formula; symmetry; measured; theory; remark; volume [Å³/atom]
Ge3Si3N8; Pm, monoclinic; -; DFT (PBEsol); -; 11.5
IrCo2Ni; Pmmm, orthorhombic; -; PW91; not the ground state; 12.0
TiSi2-type titanium digermanide; -; volume = 15.97 Å³/atom (diffraction); PET-OMat-S (machine-learned potential); -; 16.2
TaSiC2; P6_3mc, hexagonal; -; MACE-MPA-0 (machine-learned potential); -; 12.5
Ga3Al2Sb5; Imm2; -; PET-OMAD-S (machine-learned potential); -; 28.8
germanium monoarsenide; P4/mmm, tetragonal; -; DFT (PBEsol); -; 19.3
Zn4SeS3; P-43m, cubic; -; DFT (PBEsol); -; 20.0
GeSb2Te4; R3m; -; DFT-LDA; -; 29.9
D1a WNi4; -; volume = 11.67 Å³/atom (diffraction); MEAM (force field); -; 11.7
AlGa3Sb4; P-43m, cubic; -; DFT (PBE); -; 30.1
InGa2P2As; Imm2; -; GFN1-xTB (tight binding); -; 23.6
Li6AsPO8; Pm, monoclinic; -; MACE-MPA-0+D3(BJ) (machine-learned potential); -; 10.1
DyTaO4; P2/c; volume = 12.36 Å³/atom (diffraction); DFT (PBEsol); "not the ground state; doubtful: the cells may be in different spin or electronic states, so their differences needn't come from the stated change"; 12.2
TiRuNiGa; P4mm; -; PET-MAD-S 1.6 (machine-learned potential); -; 13.4
Y3Ga4AlN8; C222, orthorhombic; -; DFT (PBEsol); -; 11.4
Ga2Al2AsP3; Fmm2, orthorhombic; -; DFT (PBEsol); -; 20.9
zincblende germanium carbide; -; -; DFT (PBE); -; 12.2
CuNbO3; R-3c; CuNbO3 (C2/m): volume = 13.54 Å³/atom (diffraction); MACE-MPA-0 (machine-learned potential); -; 11.6
MnHgTe2; R3m, rhombohedral; -; PET-OMat-S (machine-learned potential); not the ground state; 34.2
Ti2CN; P4/mmm, tetragonal; -; DFT (PBEsol); -; 9.6
HfSnO4; C2/m; -; MACE-MPA-0 (machine-learned potential); -; 14.1
SiGe5C4; Cm, monoclinic; -; DFT (PBE); -; 13.9
AlGa2P2As; Imm2, orthorhombic; -; DFT (PBEsol); -; 21.0
CoAuAgGa; P4mm, tetragonal; -; DFT (PBEsol); -; 14.5
TaMo5; Cmmm; -; MACE-MPA-0 (machine-learned potential); -; 16.1
Cs2SnPbCl6; P4/mmm, tetragonal; -; DFT (PBEsol); -; 34.5
ScVAlAs; Pmn2_1, orthorhombic; -; MACE-MPA-0 (machine-learned potential); -; 16.7
KLiNb2O6; R3; -; DFT (PBE); -; 13.1
CdZnS2; R3m; -; PW91; -; 23.3
fcc iridium; Fm-3m, cubic; volume = 14.15 Å³/atom (diffraction); DFT (PBE); -; 14.5
KY2AgO4; C2/m, monoclinic; -; DFT (PBEsol); -; 14.8
KNi2Se2; I4/mmm; volume = 20.49 Å³/atom (diffraction); BLYP; -; 22.0